Y3Si2Br (No. 164)
functional: PBEsol
ΔE_f: -0.98 eV per atom

InGaAl2O6 (indium gallium aluminum oxide) (No. 146), +3% uniaxial strain along [11-20], other dimensions held
functional: optB88-vdW
remark: doubtful
directionally averaged hole effective mass (harmonic mean): 1.765 m0

BiSbSe3, isolated sheet
functional: PBE+D3(BJ)
calculated direct band gap: 0.905 eV

PdFe intermetallic (No. 166), on the lattice of NiFe
functional: PBE
mean carrier speed at the Fermi energy: 4.544 10⁵ m/s
maximum local spin moment: 2.659 μB
experimental value: unstrained PdFe (CuAuI type, P4/mmm): ordered moment 2.85 μB (for Fe)

Na12Au2CuAgO8 (Amm2), -3% biaxial strain in the (001) plane, other dimensions held
functional: PBE
mean distance to the closest neighbouring atom: 2.108 Å
shortest O–X distance (X in the first shell): 1.799 Å
maximum first-shell bond length around oxygen: 2.433 Å

fluorite HfO2
functional: WC
V/N: 10.7 Å^3/atom
experimental value: volume 11.15 Å³/atom (diffraction)

YAl2 (Fd-3m)
functional: MACE-MPA-0 (machine-learned potential)
V/N: 20.4 Å^3/atom

Al2PAs (R3m)
functional: SevenNet-l3i5 (machine-learned potential)
bulk modulus B: 77 GPa

Pb2ZrTiO6 (lead zirconium titanium oxide) (No. 99), -0.8% uniaxial strain along [100]
functional: PBEsol
E_strained − E_unstrained: 0.529 meV atom⁻¹
uniaxial tensile stress (negative in compression): -1.480 GPa

Zr4Nb2C3N3 (No. 164), P-3m1 order with 17% unlike pairs
functional: TPSS
remark: doubtful: it includes the strain energy of another functional's geometry
energy measured from that of the P-3m1 ordering with an unlike-pair fraction of 33%: 10.53 meV atom⁻¹

Rh2CuAl5 intermetallic (No. 6)
functional: PBE
ΔE_f: -0.51 eV per atom

Pd6GeSi2 (P-62m)
functional: LAK
DOS near E_F (about ±0.2 eV): 0.187 states/eV per atom